DFT results

Crystal & Space group & Case & experiment & Functional & Remark & Maximum zone-center phonon frequency (no LO-TO splitting) [cm-1] \\
\hline
MgZnSi2O6 & R3 & - & - & SevenNet-l3i5 (machine-learned potential) & without LO-TO splitting & 749 \\
MgSiN2 & P3m1 & - & MgSiN2 (wurtzite-derived orthorhombic, Pna21): highest zone-centre phonon = 1026 cm⁻¹ (powder, Raman) & DFT (r2SCAN) & without LO-TO splitting & 1061 \\
hexagonal LaCl3 & - & under biaxial strain of -2.4% in the (0001) plane, other dimensions fixed & unstrained LaCl3 (P63/m): highest zone-centre phonon = 217 cm⁻¹ (Raman scattering) & DFT-PBEsol & without LO-TO splitting & 265 \\
B2 CoGa & Pm-3m & -4.5% biaxial strain in the (001) plane & - & DFT (r2SCAN) & doubtful: differences from other cells or methods may come from unequal k-meshes, smearings or other settings; without LO-TO splitting & 269 \\
WTe2 & - & 2D sheet & - & PET-MAD-S 1.6 (machine-learned potential) & without LO-TO splitting & 239 \\
YPtBi & F-43m & - & - & PET-OMat-S (machine-learned potential) & without LO-TO splitting & 153 \\
Li2AgF3 & P63/mcm & - & - & WC & without LO-TO splitting & 534 \\
Cs2TiF6 & P-3m1 & -0.75% (0001) biaxial strain & - & DFT-PBEsol & without LO-TO splitting & 578 \\
SnNb2S6 & P-3m1 & - & - & r2SCAN+rVV10 & without LO-TO splitting & 391 \\
wurtzite InAs & P63mc & -1.5% biaxial strain in the (0001) plane & InAs (P63mc): highest zone-centre phonon = 217.2 cm⁻¹ (nanostructure, 78 K, Raman scattering) & DFT (LDA) & without LO-TO splitting & 223 \\
Sr2TiNbO6 & P4/mmm & - & - & MACE-MPA-0 (machine-learned potential) & without LO-TO splitting & 643 \\
Pb2SSe & P3m1 & - & - & DFT-PBEsol & without LO-TO splitting & 192 \\